Task: estimate the GFN1-xTB (tight binding) result for Rh in Fm-3m.
Answer: shear modulus (Hill average) 85.83 GPa, Young's modulus (Hill average) 224.3 GPa, elastic constant C11 298.1 GPa, elastic constant C12 141.2 GPa, elastic constant C44 91.15 GPa and Poisson's ratio (Hill average) 0.307
In the lab, Rh (Fm-3m) shows a shear modulus of 147 GPa (fcc, 298 K, annealed), a Young's modulus of 379 GPa (fcc), a C11 of 412.6 GPa (single crystal, 300 K), a C12 of 194 GPa (fcc, 300 K), a C44 of 184.1 GPa (single crystal, 300 K) and a Poisson's ratio of 0.26 (fcc, 298 K, annealed).

Task: estimate the DFT-LDA result for tin disulfide (SnS2) in I-42d.
Answer: shear modulus (Hill average) 13.53 GPa, Young's modulus (Hill average) 34.05 GPa, energy relative to the Fd-3m structure 110.6 meV/atom, Poisson's ratio (Hill average) 0.259 and longitudinal speed of sound in a polycrystal 3.206 km/s